Calculations on a (301)-oriented surface of tetragonal Pd8Mg (I4/mmm) with r2SCAN meta-GGA yield an electron work function of 4.97 eV.
In the lab, Cu2ZnSnS4 (I-42m) shows a thermal conductivity of 3 W/(m K) (300 K, measured total conductivity of a poor electrical conductor). Calculations on tetragonal CZTS (Cu2ZnSnS4) (I-42m) with Boltzmann equation in r2SCAN yield a coherence fraction κC/(κP + κC) at 300 K from r2SCAN BTE calculations of 1.62 %, a highest-to-lowest directional ratio of lattice thermal conductivity κl at 300 K obtained by solving the BTE with r2SCAN force constants of 1.06, a lattice contribution to the thermal conductivity along the least conducting axis at 300 K, calculated by solving the BTE with the r²SCAN functional of 9.48 W/mK, a mean phonon Γ/ω at 300 K (r2SCAN BTE) of 1.97 % and a r²SCAN-calculated mean κph at 300 K of 9.9 W/mK.
Calculations on MnCr2O4 (Fd-3m) with r2SCAN meta-GGA yield an enthalpy of formation of -2.35 eV atom⁻¹.
Calculations on orthorhombic Ga5RhTi6 (Immm) with r2SCAN meta-GGA yield an enthalpy of formation of -0.57 eV atom⁻¹.
With r2SCAN, for the best-conducting or the mean polarisation, we obtain for cubic Sc3LiO4 (Pm-3m) a ħω_p of the lowest plasmon (most conductive polarisation or polarisation average) of 3.06 eV.
Calculations on tetragonal AlInSb2 (P-4m2) with HSE06 hybrid DFT yield a lattice thermal conductivity κa at 300 K (Boltzmann transport, HSE06 hybrid functional) of 19.59 W/mK, a HSE06-BTE κl ∥ b at 300 K of 19.59 W/mK, a lattice thermal conductivity along the c axis at 300 K (BTE, HSE06) of 15.25 W/mK, a κ-weighted median phonon MFP (HSE06, BTE, 300 K) of 250.7 nm, an average isotopically pure lattice thermal conductivity at 300 K (BTE, HSE06) of 18.30 W/mK and a four-phonon scattering rate normalized to the total rate for heat-carrying phonons at 300 K (BTE at the HSE06 level) of 15.1 %.
With r2SCAN meta-GGA, we obtain for a (10-10)-oriented surface of hexagonal Hf3GeC2 (P6_3/mmc) a surface formation energy of 1.99 J m-2.
Calculations on monoclinic CrHgTeO6 (C2/c) with HSE06 hybrid DFT yield a calculated energy band gap of 2.86 eV.
With GGA-PBEsol, we obtain for the (001) surface of Y2AlGe3 (Pnma) a surface formation energy of 1.08 J m-2.
Calculations on hexagonal ScRbS2 (P6_3/mmc) with r2SCAN meta-GGA yield a κph,a (300 K, r2SCAN BTE) of 5.04 W/mK, a r2SCAN lattice thermal conductivity κL in the b direction at 300 K from the phonon Boltzmann equation of 5.04 W/mK, a lattice thermal conductivity along the c axis at 300 K (BTE, r2SCAN) of 3.40 W/mK, a phonon mean free path at 50% cumulative lattice thermal conductivity at 300 K (BTE, r2SCAN) of 17.4 nm, a mean κ_lat at 300 K with no phonon–isotope scattering (r2SCAN phonon BTE) of 4.52 W/mK and a four-phonon contribution to the total scattering rate of heat-carrying phonons at 300 K (BTE, r2SCAN) of 7.0 %.
Calculations on orthorhombic Ga2MgGeN4 (Pmn2_1) (temperature: 300, grain: 20) with Boltzmann equation in r2SCAN yield a lattice thermal conductivity (κxx + κyy + κzz)/3 at 300 K (r2SCAN, BTE) of 92.21 W/mK, a lattice contribution to the thermal conductivity along the least conducting axis at 300 K, calculated by solving the BTE with the r²SCAN functional of 87.38 W/mK, a highest-to-lowest directional ratio of lattice thermal conductivity κl at 300 K obtained by solving the BTE with r2SCAN force constants of 1.11, a mean phonon Γ/ω at 300 K (r2SCAN BTE) of 0.43 %, a coherence fraction κC/(κP + κC) at 300 K from r2SCAN BTE calculations of 0.18 % and a r2SCAN orientationally averaged lattice thermal conductivity κ_lat for 20 nm grains at 300 K of 9.34 W/mK.
Calculations on GaTi4C3 MAX phase with r2SCAN, from the optical spectrum yield an intraband plasma frequency of 3.15 eV.